1. Rb2ZnPo2 (space group No. 72), boron substitutional on zinc, site fraction 1/6: GGA-PBEsol (remark: doubtful: the moment doesn't fit the electron count, so bands are partly filled on this k-mesh) total magnetic moment per cell 0.889 μB, largest single-site spin moment (m_max) 0.183 μB
2. Ti₂ZnSn (space group I4/mmm, #139): r²SCAN+D3(BJ) DOS within ~0.2 eV of EF 0.667 states/eV per atom, mean Fermi velocity ⟨vF⟩ 3.699 10⁵ m/s
3. Bi₂OS₂ (space group Cmc2₁, #36): TASK calculated energy gap 2.34 eV; vs measured: Bi2OS2 (P4/nmm): optical gap 0.99 eV (from a Tauc plot that assumes a direct transition, at an unstated temperature, by diffuse reflectance, on a powder)
4. CaLa₂SnO₆ (space group R3̄, #148), Ta_Sn, 1 in 4: GGA-PBEsol total magnetic moment per cell 1 μB, largest single-site spin moment (m_max) 0.236 μB
5. Y₂Ge₃ (space group Immm, #71): r²SCAN DOS within ~0.4 eV of EF 0.326 states/eV per atom
6. FeCo₃PtNi₃ (space group R3̄m, #166), Mn_Fe, 1 in 4: HSE12 DOS within ~0.4 eV of EF 0.256 states/eV per atom, spin polarisation of the electronic states near the Fermi level -37.52 %, total magnetic moment per cell 50.83 μB, largest single-site spin moment (m_max) 3.991 μB
7. Ba₄Sr₈Mg₃In (space group I4mm, #107): PET-OMat-S (machine-learned potential) shear modulus (VRH average) 7.91 GPa, Young's modulus (Voigt–Reuss–Hill average) 19.63 GPa, largest normal-mode wavenumber at the simulation cell's Brillouin-zone center 149.7 cm-1, BaSr₂Mg–BaSr₂In mixing energy (P4mm endmembers as reference) 4.344 meV/atom, Hill-averaged Poisson ratio 0.240, longitudinal wave velocity of the polycrystalline aggregate 2.736 km s⁻¹
8. C₂SiGe₅ (space group Pm, #6): r²SCAN+rVV10 DOS within ~0.4 eV of EF 0.049 states/eV per atom
9. Pd3Cd (space group P63/mmc): PBEsol+DMFT maximum PM-phase persistent d-shell moment 0.034 μB, max. d-shell μ_inst 0.536 μB, m*/m_band 1.048
10. HfSbSe₄ (space group C2/m, #12), neutral Va_Hf, 36-atom cell: r²SCAN+D3(BJ)-ATM DOS within ~0.4 eV of EF 0.471 states/eV per atom
11. LaY2Sc2 (space group P4/mbm), (100) surface, 9.1 Å film: HSE E_vac − EF 3.27 eV
12. MgCdHg₂Se₄ (space group I4̄2m, #121), Ga_Cd, 1 in 4: HSE (remark: doubtful: it includes the strain energy of another functional's geometry) substitution energy E_sub 0.91 eV
13. Hf₆Ni₂CO (space group C2/m, #12): GGA-PBEsol mean atomic volume 15.4 Å³/atom
14. Mn₂FeSn₃ (space group Cmmm, #65), Zn_Sn (site 1 of 2), 1 in 18: r²SCAN+rVV10 DOS within ~0.4 eV of EF 0.530 states/eV per atom, spin polarisation of the electronic states near the Fermi level -14.28 %, total magnetic moment per cell 51.6 μB, largest single-site spin moment (m_max) 3.512 μB
15. CoPdSi (space group P4/nmm), neutral Si-on-Pd antisite, 24-atom cell, from the pure elements: r²SCAN formation enthalpy 1.19 eV
16. Ag8Cu (space group C2/m): SevenNet-0 (machine-learned potential) (remark: without LO-TO splitting) top zone-centre optical mode 174 cm-1
17. LaCe₂Sn₃Bi₆ (space group C2/m, #12): rMS-RPBEl (remark: doubtful: it includes the strain energy of another functional's geometry) LaSnBi₂–CeSnBi₂ mixing energy (P4/mmm endmembers as reference) -0.187 meV/atom
18. (001) β-Mn-type Mo₃Al₂C surface, 3.4 Å film: HSE (remark: doubtful: it includes the strain energy of another functional's geometry) surface formation energy 2.65 J m-2
19. Mg4FeRh5 (space group P4/mmm), (101) surface, 12.0 Å film: HSE E_vac − EF 3.69 eV
20. Nb₂Pd₂Pt (space group Cmcm, #63): WC (remark: doubtful: it includes the strain energy of another functional's geometry) Nb₂Pt₃–Nb₂Pd₃ mixing energy (I4/mmm endmembers as reference) 16.86 meV/atom
21. RbAgHgSe₂ (space group C2/m, #12): r²SCAN+D4 electron effective mass 0.13 mₑ
22. Ta6CoC3S6 (space group C2/m): GGA-PBEsol DOS within ~0.4 eV of EF 0.341 states/eV per atom, spin polarisation of the electronic states near the Fermi level 3.09 %, largest single-site spin moment (m_max) 0.962 μB
23. Ta₂Fe₆B (space group Fm3̄m, #225), neutral Va_B, 36-atom cell: GGA-PBEsol average nearest-neighbor outward relaxation at the defect site -0.118 angstrom, maximum change in position of a host atom 0.118 angstrom
24. (101) α-copper(I) tetrabromoaluminate surface, 5.0 Å film: PET-OMAD-S (machine-learned potential) surface formation energy 0.08 J m-2
25. TaRu₂Rh (space group P4/mmm, #123), neutral Va_Ta, 32-atom cell: GGA-PBEsol DOS within ~0.4 eV of EF 1.055 states/eV per atom
26. WCo₂Ni, thin (100)-oriented layer, about 9 Å thick ({110} on the underlying tetragonal axes), with Fe for the outermost Co: GAM DOS within ~0.2 eV of EF 1.099 states/eV per atom, spin polarisation of the electronic states near the Fermi level -45.16 %, largest single-site spin moment (m_max) 2.709 μB
27. thortveitite-type scandium pyrogermanate, Te_Ge, 1 in 6: rev-vdW-DF2 (remark: doubtful: it includes the strain energy of another functional's geometry) substitution energy E_sub 3.40 eV
28. zinc gallate (ZnGa₂O₄) (space group I4₁/amd, #141): r²SCAN a-axis lattice constant 5.903 angstrom, c lattice constant 8.347 angstrom
29. (010) CsHgFCl₂ surface (space group P2₁/m, #11), 6.7 Å film: SevenNet-l3i5 (machine-learned potential) (remark: doubtful: the cells may differ in a second way, such as a distortion that only some of them made, so their differences needn't come from the stated change) surface formation energy 0.07 J m-2
30. stannite-type CZTSe: HSE (remark: doubtful) calculated largest spacing between adjacent energy levels near the Fermi level 0.646 eV; vs measured: Cu2ZnSnSe4 (tetragonal (kesterite or stannite), I-4): band gap 0.93 eV (300 K, spectroscopic ellipsometry)
31. silver gallium selenide (AgGaSe₂) (space group P4̄m2, #115), Al_Ga, 1 in 8: HSE (remark: doubtful: it includes the strain energy of another functional's geometry) substitution energy E_sub -0.75 eV
32. HgSbTeI (space group Cm, #8): GGA-PBEsol wavenumber of the lowest-lying optical phonon at the Brillouin zone centre (negative if imaginary) 37.24 cm-1